{"compound": "TaSiC2", "space_group": "P3m1", "system": "P3m1 order with 25% unlike pairs", "method": "r2SCAN", "remark": "doubtful: the average over energy may be far from the value at the Fermi level itself, and can even change the other way", "near-Fermi-level density of states (DOS, window half-width ≈ 0.4 eV) [states/eV per atom]": 0.223}
{"compound": "InOCl", "system": "sheet, +2.4% biaxial strain in its plane", "method": "HSE06", "ionisation energy [eV]": 8.8}
{"compound": "Al5BN6", "space_group": "R3", "system": "+1.2% uniaxial strain along [0001]", "method": "PBEsol", "mean lateral strain ε_lat [%]": -0.237}
{"compound": "Hf3SnO8", "space_group": "Pmm2", "system": "+2% uniaxial strain along [100], other dimensions held", "method": "PBE", "average electron effective mass [m₀]": 0.44}
{"compound": "RhPtAl₂", "space_group": "P4/mmm", "system": "biaxial ε_∥ = -1.5%, (001) plane", "method": "PBEsol", "remark": "without LO-TO splitting", "highest Γ-point phonon frequency [cm⁻¹]": 391}
{"compound": "ordered Zr₀.₅Hf₀.₅N", "space_group": "P6̄m2", "method": "MACE-MPA-0 (machine-learned potential)", "remark": "without LO-TO splitting", "highest Γ-point phonon frequency [cm⁻¹]": 605}
{"compound": "Hf₂Ti₂CN₃", "space_group": "R3m", "system": "biaxial ε_∥ = +2%, (0001) plane", "method": "LDA", "mean atomic volume [Å³ per atom]": 11}
{"compound": "GaAlNP", "space_group": "R3m", "system": "under 10 GPa", "method": "PET-OMat-S (machine-learned potential)", "lowest ω_opt(Γ) (< 0 if imaginary) [cm⁻¹]": 111.9}
{"compound": "Hf₂TiNb₂N₅", "space_group": "Immm", "method": "LAK", "near-Fermi-level density of states (DOS, window half-width ≈ 0.2 eV) [states/eV per atom]": 0.431}
{"compound": "VCuI₂F", "space_group": "C2/m", "method": "WC", "theoretical electronic band gap [eV]": 0.0}
{"compound": "Sn₅MgO₆", "space_group": "P4mm", "system": "biaxial ε_∥ = +1.5%, (001) plane", "method": "LDA", "mean atomic volume [Å³ per atom]": 17}
{"compound": "InVCSn", "space_group": "P3m1", "system": "under 2 GPa", "method": "PBEsol", "magnetization M [μB per atom]": 0.1}
{"compound": "ZnHgSSe", "space_group": "R3m", "system": "biaxial ε_∥ = +0.5%, (0001) plane", "method": "PET-OMAD-S+D3(BJ) (machine-learned potential)", "strain-induced change in total energy [meV per atom]": 0.389, "average in-plane normal stress (+ tensile, − compressive) [GPa]": 0.532}
{"compound": "PtNiGe", "space_group": "Pmn2₁", "method": "PBE", "remark": "doubtful: it includes the strain energy of another functional's geometry", "heat of formation [eV atom⁻¹]": -0.3}
{"compound": "TiNb₅", "space_group": "P2/m", "method": "r2SCAN", "near-Fermi-level density of states (DOS, window half-width ≈ 0.2 eV) [states/eV per atom]": 1.365}
{"compound": "NbWSe₄", "space_group": "C2/m", "system": "biaxial ε_∥ = +2%, (100) plane", "method": "PBE+D3(BJ)", "longest Se–neighbour distance in the first coordination sphere [Å]": 2.614, "strain component in the direction normal to (100) [%]": -0.655}
{"compound": "lithium orthoantimonate", "space_group": "Pmn2₁", "method": "MACE-MPA-0 (machine-learned potential)", "bulk modulus [GPa]": 61}
{"compound": "Ba₂HgZnO₄", "space_group": "P4/mmm", "method": "r2SCAN", "remark": "doubtful: it includes the strain energy of another functional's geometry", "heat of formation [eV atom⁻¹]": -2.0}
{"compound": "Sc2SiO5", "space_group": "Cmc21", "method": "PBEsol", "average electron effective mass [m₀]": 1.19}
{"compound": "ordered In₀.₅Ga₀.₅P", "space_group": "P3m1", "system": "biaxial ε_∥ = -4.5%, (0001) plane", "method": "PBEsol", "strain component in the direction normal to (0001) [%]": 2.271}
{"compound": "WMoN2", "space_group": "P-6m2", "system": "P-6m2 order with 62% unlike pairs", "method": "PBEsol", "remark": "doubtful: it includes the strain energy of another functional's geometry", "heat of formation [eV atom⁻¹]": -0.4}
{"compound": "Ca₂TiMoO₆", "space_group": "Fm3̄m", "method": "SevenNet-l3i5 (machine-learned potential)", "bulk modulus [GPa]": 174}
{"compound": "ordered HgSe₀.₅Te₀.₅", "space_group": "P3m1", "method": "r2SCANh", "remark": "doubtful: the k-mesh, or the interpolation on it, may be too coarse", "theoretical min. direct gap [eV]": 0.235}
{"compound": "FeAgGa₂", "space_group": "Amm2", "method": "MACE-MPA-0 (machine-learned potential)", "lowest ω_opt(Γ) (< 0 if imaginary) [cm⁻¹]": 46.87}
{"compound": "BaSrHf₂O₆", "space_group": "Fm3̄m", "method": "PBEsol", "theoretical electronic band gap [eV]": 3.6}
{"compound": "ZnO", "system": "sheet", "method": "PBE", "average nearest-neighbor distance [Å]": 2.020, "thickness between the outermost atoms [Å]": 0.000, "lattice parameter along the a axis [Å]": 2.856, "average Zn-site bond length (4 nearest neighbors) [Å]": 2.020}
{"compound": "TiReSi", "space_group": "P6̄2m", "system": "uniaxially strained by +3% along [0001]", "method": "PBE", "near-Fermi-level density of states (DOS, window half-width ≈ 0.2 eV) [states/eV per atom]": 0.269, "strain-induced change in total energy [meV per atom]": 9.993, "applied uniaxial stress (σ > 0 for tension) [GPa]": 7.148}
{"compound": "W₂Mo₂SSe₇", "space_group": "P3m1", "method": "r2SCAN", "directional harmonic mean hole mass ⟨1/m_h*⟩⁻¹ [m₀]": 0.982}
{"compound": "InGaPAs", "space_group": "Pm", "system": "+2.4% biaxial strain in the (100) plane, other dimensions held", "method": "PET-MAD-S 1.6+D3(BJ) (machine-learned potential)", "strain-induced change in total energy [meV per atom]": 11.90, "average in-plane normal stress (+ tensile, − compressive) [GPa]": 3.191}
{"compound": "zinc metavanadate", "space_group": "C2", "system": "under 10 GPa", "method": "r2SCAN", "mean atomic volume [Å³ per atom]": 10, "expt.": "ZnV2O6 (C2) at ambient pressure: volume = 11.07 Å³/atom (diffraction)"}
{"compound": "SrPdGa3", "space_group": "Cmcm", "system": "+1% uniaxial strain along [100]", "method": "PBEsol", "near-Fermi-level density of states (DOS, window half-width ≈ 0.2 eV) [states/eV per atom]": 0.304, "strain-induced change in total energy [meV per atom]": 0.601, "applied uniaxial stress (σ > 0 for tension) [GPa]": 0.863}
{"compound": "BiNbC₂", "space_group": "P6₃mc", "method": "LDA", "average electron effective mass [m₀]": 0.45}